* 3R-indium monoselenide: PBEsol volume 29.3 Å³ per atom
* Heusler Co2MnSi in Fm-3m: r2SCANh volume 10.8 Å³ per atom [observed: volume = 11.09 Å³/atom (diffraction)]
* filled skutterudite LaOs4Sb12: HSEsol volume 23.2 Å³ per atom
* niningerite (magnesium sulfide): PBE volume 17.9 Å³ per atom [observed: volume = 17.61 Å³/atom (diffraction)]
* triclinic copper tungstate: r2SCAN+rVV10 volume 10.9 Å³ per atom [observed: volume = 11.10 Å³/atom (diffraction)]
* alpha-selenium dioxide: r2SCAN+rVV10 volume 14.5 Å³ per atom [observed: volume = 14.65 Å³/atom (173 K, diffraction)]
* tetragonal silver indium sulfide: BEEF-vdW volume 25.9 Å³ per atom [observed: volume = 24.16 Å³/atom (diffraction)]
* L21 Fe2MnSi: PBE+D3 volume 10.6 Å³ per atom [observed: volume = 10.92 Å³/atom (diffraction)]
* spinel cadmium ferrite in Fd-3m: vdW-DF2 volume 12.7 Å³ per atom
* 211 MAX phase vanadium aluminum carbide: vdW-DF-cx volume 11.8 Å³ per atom
* hexagonal K2Si4O9 (potassium tetrasilicate) in P6_3/m: r2SCAN volume 12.0 Å³ per atom [observed: volume = 12.00 Å³/atom (diffraction)]
* monoclinic InCl3 (indium(III) chloride) in C2/m: r2SCAN volume 28.1 Å³ per atom